DFT results

lonsdaleite (C) [#194] / r²SCAN / lattice parameter a 2.505 Å / lattice constant c 4.172 Å / theoretical density 3.518 g/cm³ / mean distance to the closest neighbouring atom 1.538 Å / avg. distance from C to its 4 NNs 1.544 Å; vs experiment: a = 2.518, c = 4.178 Å (polycrystal, XRD); C (fcc): density 3.515 g/cm³
Ni3 Ta1 [#194] / r²SCAN / lattice parameter a 5.088 Å / lattice constant c 4.274 Å / theoretical density 12.37 g/cm³ / mean distance to the closest neighbouring atom 2.500 Å / shortest interatomic distance 2.486 Å
B1 Cr2 [#140], S_B, substitution level 1/8 / r²SCAN / lattice parameter a 5.146 Å / lattice constant c 4.284 Å / average distance from the dopant site to its 10 nearest neighbors 2.257 Å / change in average atomic volume 2.410 %
Mg1 P2 Pt2 Y1 [#194] / r²SCAN / lattice parameter a 4.019 Å / lattice constant c 15.12 Å
As1 C2 Ge1 Zr4, (11-20)-oriented film, around 8 Å in thickness / GGA-PBEsol / lattice parameter a 5.829 Å / cell length b 13.12 Å / mean distance to the closest neighbouring atom 2.335 Å / vertical distance between the top and bottom atoms 7.344 Å
Ag1 Cd2 In1 Se4 [#121], Ga_In, substitution level 1/4 / r²SCAN / lattice parameter a 6.134 Å / lattice constant c 11.93 Å / average distance from the dopant site to its 4 nearest neighbors 2.433 Å / change in average atomic volume -1.439 %
Hf2 Ir1 Si2 [#127] / r²SCAN / lattice parameter a 6.227 Å / lattice constant c 4.163 Å / theoretical density 12.45 g/cm³ / mean distance to the closest neighbouring atom 2.518 Å / shortest interatomic distance 2.378 Å
Ge4 Pd2 Pt1 [#2] / r²SCAN / lattice parameter a 3.438 Å / cell length b 6.317 Å / lattice constant c 6.356 Å / theoretical density 9.677 g/cm³ / mean distance to the closest neighbouring atom 2.511 Å / avg. distance from Pt to its 6 NNs 2.533 Å